Calculated properties

PbFeO4B (space group Pnma)
functional: r2SCAN+D3
volume per atom: 12.4 Å^3/atom
measured: volume 12.39 Å³/atom (293 K, diffraction)

β-RuP4 (space group P-1), on the r2SCAN structure
functional: DD-RSH-CAM with spin-orbit coupling
calculated band gap Eg: 1.77 eV
measured: band gap 0.64 eV (h, triclinic, powder, 400 to 550 K, thermal gap, twice the resistivity activation energy, resistivity vs temperature)

hcp Sc (space group P63/mmc)
functional: r2SCANh
spin magnetic moment μS on the scandium atom: 0.50 μB

Be4Si2O7(OH)2 (space group Cmc21)
functional: GGA-PBE
unit-cell parameter a: 8.798 Å
length of lattice vector b: 15.452 Å
unit-cell edge length c: 4.618 Å
measured: a = 8.713, b = 15.268, c = 4.568 Å (diffraction, on the paper's own axes)

ilmenite NiTiO3 (space group R-3)
functional: vdW-DF-cx
unit-cell parameter a: 5.018 Å
unit-cell edge length c: 13.589 Å
measured: a = 5.031, c = 13.788 Å (ilmenite, 298 K)

Pb5S2I6 (space group C2/m)
functional: vdW-DF2
unit-cell parameter a: 15.177 Å
length of lattice vector b: 4.630 Å
unit-cell edge length c: 15.389 Å
β: 98.46 °
measured: a = 14.338, b = 4.437, c = 14.552 Å (single crystal, single-crystal X-ray diffraction, on the paper's own axes)

tetragonal gamma-lithium aluminium oxide
functional: vdW-DF-cx
unit-cell parameter a: 5.189 Å
unit-cell edge length c: 6.306 Å
measured: a = 5.168, c = 6.256 Å (single crystal, 298 K, single-crystal neutron diffraction)

CdI2-type manganous iodide
functional: optB86b-vdW
volume per atom: 32.8 Å^3/atom

Cd12Ge17B8O58 (space group P-4), using the r²SCAN-relaxed structure
functional: r2SCAN0
calculated Eg^dir: 5.13 eV

ZnB12O24H10 (space group P21/c)
functional: PBE0
volume per atom: 9.1 Å^3/atom
measured: volume 8.94 Å³/atom (296 K, diffraction)

In2HgTe4 (space group I-42m)
functional: revPBE
remark: of the electrons alone, at long wavelengths
n: 3.28
optical anisotropy Δn: 0.0580

fluorite cadmium difluoride (space group Fm-3m)
functional: vdW-DF-cx
unit-cell parameter a: 5.401 Å
measured: a = 5.39 Å (cF12)